Simulation summary

We ran PBEsol on ScNi5 in F-43m (+1.6% biaxial strain in the (111) plane, other dimensions held) (remark: without LO-TO splitting) and found that its top optical phonon is 388 cm⁻¹.
We ran GAM on ordered Y3Sn0.5Ge0.5C in Fm-3m (remark: without LO-TO splitting) and found that its top optical phonon is 435 cm⁻¹.
When AlIn3S2Se4 in Cm (on the lattice of AlGa3S2Se4) is calculated with PBEsol (remark: without LO-TO splitting), the top optical phonon is 480 cm⁻¹.
We ran SevenNet-0 (machine-learned potential) on Ni3Ag2Bi in P-6m2 (on the lattice of Ni3In2Bi) (remark: without LO-TO splitting) and found that its top optical phonon is 188 cm⁻¹.
We ran PBEsol on SnGe2 in Pnnm (remark: without LO-TO splitting) and found that its top optical phonon is 211 cm⁻¹.
When Pd2AuIn4 in C2/m is calculated with HISS (remark: doubtful: the k-mesh, or the interpolation on it, may be too coarse; without LO-TO splitting), the top optical phonon is 166 cm⁻¹.
When Pb3As4 in P-43m is calculated with PET-OMAD-S (machine-learned potential) (remark: without LO-TO splitting), the top optical phonon is 131 cm⁻¹.
When In2Ga2S3Se in Cm is calculated with SevenNet-0+D3(BJ) (machine-learned potential) (remark: without LO-TO splitting), the top optical phonon is 314 cm⁻¹.
When SiO2 (rutile (stishovite), P42/mnm) is measured, the highest zone-centre phonon is 967 cm⁻¹ (Raman scattering). We ran r2SCAN on SiO2 in C2 (remark: without LO-TO splitting) and found that its top optical phonon is 1206 cm⁻¹.
When Cd2MgZn3O6 in P1 is calculated with PBEsol (remark: without LO-TO splitting), the top optical phonon is 539 cm⁻¹.
We ran PBEsol on FrCs3Br4 in Cmmm (-2.25% biaxial strain in the (010) plane, other dimensions held) (remark: without LO-TO splitting) and found that its top optical phonon is 91 cm⁻¹.
When ordered Zr2Ge0.5Si0.5 in I422 (-4.5% biaxial strain in the (100) plane) is calculated with MACE-MPA-0 (machine-learned potential) (remark: without LO-TO splitting), the top optical phonon is 276 cm⁻¹.
When PbCdSe2 in R-3m (+1% uniaxial strain along [0001]) is calculated with r2SCAN (remark: without LO-TO splitting), the top optical phonon is 155 cm⁻¹.
We ran PBEsol on Zr5Ir in Cmmm (on the lattice of Nb5Ir) (remark: without LO-TO splitting) and found that its top optical phonon is 239 cm⁻¹.
When CsLaS2 in R3m is calculated with r2SCAN (remark: without LO-TO splitting), the top optical phonon is 244 cm⁻¹.
When In2AlGaN3As in Cm is calculated with PBEsol (remark: without LO-TO splitting), the top optical phonon is 578 cm⁻¹.